{"formula": "AlInSe3", "sg": "R-3, No. 148", "xc": "PBEsol", "shear modulus (Hill average) [GPa]": 25.19, "Young's modulus (Hill average) [GPa]": 67.60, "elastic constant C11 [GPa]": 117.6, "elastic constant C12 [GPa]": 59.93, "elastic constant C13 [GPa]": 43.53, "elastic constant C33 [GPa]": 113.4}
{"formula": "ordered Sc0.5In0.5N", "sg": "C2/m, No. 12", "case": "biaxial ε∥ = +0.5%, (001) plane", "xc": "PET-MAD-S 1.6 (machine-learned potential)", "volume [Å³/atom]": 12.0}
{"formula": "SnTi2ZrS8", "case": "free-standing 2D crystal, biaxially strained in plane by +4%", "xc": "PBEsol", "theoretical band gap [eV]": 0.59}
{"formula": "FeNi3", "sg": "Pmmn, No. 59", "case": "+4.5% [100]/[001] shear strain", "xc": "r2SCAN", "density of states within about 0.2 eV of the Fermi level [states/eV per atom]": 0.706, "spin polarisation near the Fermi level [%]": -62.04, "largest spin moment on one atom [μB]": 3.047, "experiment": "unstrained FeNi3 (Pm-3m): ordered moment 2.97 μB (for Fe, neutron diffraction)"}
{"formula": "ordered W0.5Mo0.5PBr", "sg": "P-6m2, No. 187", "case": "at 1.5 GPa", "xc": "rev-vdW-DF2", "change in volume [%]": -2.195}
{"formula": "CoFe2Ni", "sg": "P-6m2, No. 187", "xc": "PET-OMat-S (machine-learned potential)", "remark": "without LO-TO splitting", "top optical phonon [cm-1]": 276}
{"formula": "Cd2BaP2", "sg": "P-3m1, No. 164", "xc": "PW91", "remark": "doubtful", "mean electron mass [m_e]": 0.10}
{"formula": "WP2", "sg": "I4/mmm", "case": "on the lattice of WAs2", "xc": "r2SCAN+D3(BJ)", "density of states within about 0.2 eV of the Fermi level [states/eV per atom]": 0.719, "mean Fermi velocity [10⁵ m/s]": 5.090}
{"formula": "ordered Mg0.2Cd0.2Zn0.6Se", "sg": "R3m, No. 160", "xc": "MACE-MPA-0+D3(BJ) (machine-learned potential)", "elastic constant C44 [GPa]": 14.70, "Poisson's ratio (Hill average)": 0.347, "longitudinal speed of sound in a polycrystal [km/s]": 4.068, "transverse speed of sound in a polycrystal [km/s]": 1.967, "elastic Debye temperature [K]": 226.3}
{"formula": "WRuO5", "sg": "I4mm, No. 107", "case": "at 6 GPa", "xc": "PBE", "net moment [μB/atom]": 0.12}
{"formula": "LuYSi2O7", "sg": "C2, No. 5", "case": "ε_[001] = +0.8%, uniaxial", "xc": "HSE06@PBE", "theoretical smallest direct gap [eV]": 6.657}
{"formula": "14H-silicon carbide", "case": "biaxial ε∥ = -1.2%, (0001) plane", "xc": "PBEsol", "lattice constant a [Å]": 3.048, "lattice constant c [Å]": 35.40, "density [g/cm³]": 3.273, "mean distance to the nearest neighbour [Å]": 1.872, "shortest distance from C to its first shell of neighbours [Å]": 1.871, "longest distance from C to its first shell of neighbours [Å]": 1.893, "experiment": "unstrained SiC (P3m1): a = 3.08, c = 35.277 Å (diffraction); unstrained SiC (trigonal): density 3217 kg/m³ (293 K)"}
{"formula": "Ti7C2N5", "sg": "C2/m", "case": "C2/m order with 52% unlike pairs", "xc": "PBE", "density of states within about 0.4 eV of the Fermi level [states/eV per atom]": 0.356}
{"formula": "Cu2OSe", "sg": "P-4m2, No. 115", "case": "biaxial ε∥ = -1.6%, (001) plane", "xc": "PET-OMat-S (machine-learned potential)", "volume [Å³/atom]": 15.1}
{"formula": "Sc5InN6", "sg": "P2/m", "xc": "MACE-MPA-0 (machine-learned potential)", "shear modulus (Hill average) [GPa]": 139.2, "Young's modulus (Hill average) [GPa]": 334.8}
{"formula": "spinel copper(II) gallate", "xc": "PBE", "density [g/cm³]": 5.892, "mean distance to the nearest neighbour [Å]": 2.003, "lattice constant a [Å]": 8.443, "mean distance from the Cu site to its 4 nearest neighbours [Å]": 1.997, "experiment": "density 6.17 g/cm³ (spinel, X-ray density), a = 8.31 Å (spinel)"}